Computed values

LiAlO2 in Aem2, no. 39 by rigid-ion Morse (force field) => V/N 10 Å3/atom; vs experimental value: LiAlO2 (P41212): volume 10.43 Å³/atom (345 K, diffraction)